DFT results

1. YScN2 in P4/mmm: PET-MAD-S 1.6 (machine-learned potential) shear modulus (Hill average) 135.7 GPa, Young's modulus (Hill average) 318.1 GPa, elastic constant C11 337.7 GPa, elastic constant C12 75.40 GPa, elastic constant C13 70.24 GPa, elastic constant C33 347.7 GPa
2. BiSb in F-43m: PET-MAD-S 1.6 (machine-learned potential) energy relative to the R3m structure 370.4 meV/atom
3. orthorhombic Hf1 Pb2 S6 Zr1 in Pmm2: PET-OMat-S (machine-learned potential) volume 26.2 Å³ per atom
4. α-germanium telluride in R3m: rev-vdW-DF2 lattice constant a 4.211 Å, lattice constant c 10.80 Å, density 6.013 g/cm³, mean distance to the nearest neighbour 2.846 Å [measured: a = 4.173, c = 10.691 Å (300 K, diffraction), density = 6.2 g/cm³ (rhombohedral, low-temperature, experimental density)]
5. tetragonal C2 Cr1 Hf3 N2 in P4mm, +1% biaxial strain in the (001) plane, other dimensions held: DFT-PBE density of states within about 0.2 eV of the Fermi level 0.240 states/eV per atom, spin polarisation near the Fermi level 21.62 %, largest spin moment on one atom 2.762 μB, mean in-plane stress, positive in tension 5.520 GPa
6. EuGe2-type CaSi2 in P-3m1: DFT-PBEsol (remark: doubtful) mean Fermi velocity 6.556 10⁵ m/s
7. L12 MnNi$_3$ in Pm-3m: DFT-r2SCAN net moment 1.37 μB per atom [measured: saturation moment per atom = 1.1 μB (Cu3Au(L1_2) type, ordered, extrapolated to 0 K, highest reported value)]
8. Ca2Ti2MnO8 in C2/m, -1% biaxial strain in the (001) plane: DFT-PBEsol volume 11.7 Å³ per atom
9. CdHgSSe in P3m1, at 4 GPa: DFT-PBEsol volume 25.2 Å³ per atom
10. W2TeO9 in Cmmm: SCAN (remark: doubtful) hole mass (harmonic mean over directions) 1.767 m_e
11. orthorhombic Hf1 O9 Pb3 Ti2 in Pmm2: HSEsol calculated band gap 3.33 eV
12. InAlO3, sheet, on the lattice of GaAlO3: DFT-PBEsol lowest optical phonon at the zone centre (negative if imaginary) -39.77 cm⁻¹
13. trigonal C1 Hf5 N5 W1 in P3m1, at 8 GPa: MACE-MPA-0 (machine-learned potential) volume 11.3 Å³ per atom
14. trigonal C1 N2 Nb1 Zr2 in P3m1: optB88-vdW energy of formation -1.50 eV per atom
15. monoclinic As2 Cl2 Mo1 Ta1 in Cm: DFT (LDA) density of states within about 0.2 eV of the Fermi level 0.477 states/eV per atom
16. HfMoO5 in Pmn21: DFT (LDA) (remark: doubtful: it includes the strain energy of another functional's geometry) energy of formation -2.82 eV per atom
17. MnP-type nickel germanide, +1.6% uniaxial strain along [100], other dimensions held: PET-MAD-S 1.6 (machine-learned potential) energy relative to the unstrained cell 2.132 meV/atom, uniaxial stress, positive in tension 3.158 GPa
18. ScAlO3 in R3c, +0.8% biaxial strain in the (0001) plane: PET-OMat-S (machine-learned potential) energy relative to the unstrained cell 1.883 meV/atom, mean in-plane stress, positive in tension 3.627 GPa
19. hexagonal molybdenum phosphide, -1% biaxial strain in the (0001) plane: PBE+D2 calculated band gap 0.00 eV [measured: unstrained MoP (P-6m2): band gap = 0 eV (a metal, no gap)]
20. NbMo2CrN4 in P2/m, +3% biaxial strain in the (100) plane: DFT-PBE calculated band gap 0.00 eV
21. La2HfN2S2 in P-6m2: DFT-r2SCAN lattice constant a 3.688 Å, lattice constant c 12.01 Å, density 6.436 g/cm³, mean distance to the nearest neighbour 2.488 Å
22. cubic K2 N6 Ni1 O12 Sr1 in Fm-3, at 4.5 GPa: DFT-r2SCAN net moment 0.09 μB per atom
23. monoclinic O6 Sr2 Te1 Zn1 in C2/m: DFT-PBEsol shortest distance from Sr to its first shell of neighbours 2.503 Å, longest distance from Sr to its first shell of neighbours 2.618 Å
24. orthorhombic O7 Pb3 Sn2 in Cmcm: DFT-PBEsol energy of formation -1.41 eV per atom